Calculated properties

Within PBEsol, monoclinic molybdenum trioxide (MoO₃) (Cc, monoclinic) is found to have a volume of 13.9 Å³/atom. Measurements on MoO3 (Pnma) find a volume of 12.69 Å³/atom (diffraction).
Ba3AsClBr2 (P4/mmm) was studied in TM, where its volume equals 39.5 Å³/atom.
Within MACE-MPA-0 (machine-learned potential), cubic CoCu₂ (Fm3̄m, cubic) is found to have a volume of 14.6 Å³/atom.
Within r2SCAN+D3(BJ), orthorhombic AsHgSbSr₂ (Cmc2₁, orthorhombic) is found to have a volume of 30.6 Å³/atom.
Within MACE-MPA-0 (machine-learned potential), trigonal BaGa₂Ge₂ (P3̄m1, trigonal) is found to have a volume of 25.9 Å³/atom.
Within PBEsol, Y2Sb4O8BrCl (I4/mmm) is found to have a volume of 15.5 Å³/atom.
tetragonal Ba₂Lu₂O₅SrTe (I4/mmm, tetragonal) was studied in BEEF-vdW, where its volume equals 20.6 Å³/atom.
triclinic Al₂Au₂STe₃ (P1, triclinic) was studied in PET-OMAD-S+D3(BJ) (machine-learned potential), where its volume equals 24.2 Å³/atom.
tetragonal Bi₂Br₃ILa₂O₄ (I4mm, tetragonal) was studied in rev-vdW-DF2, where its volume equals 22.7 Å³/atom.
Within PET-OMat-S (machine-learned potential), orthorhombic NiSc₆Zn₅ (Cmmm, orthorhombic) is found to have a volume of 18.3 Å³/atom.
Within r2SCAN, tetragonal Pt₂Ta (I4/mmm, tetragonal) is found to have a volume of 16.2 Å³/atom. In the lab, Pt2Ta (Cmcm) shows a volume of 15.90 Å³/atom (diffraction).
Within MACE-MPA-0 (machine-learned potential), cubic Cu₃InSe₄Ti (P4̄3m, cubic) is found to have a volume of 25.2 Å³/atom.